Simulation summary

When ZnO (P63mc) is measured, the volume is 11.90 Å³/atom (293 K, diffraction). When ZnO (F-43m) is calculated with optB88-vdW, the volume per atom is 12.2 Å³ per atom.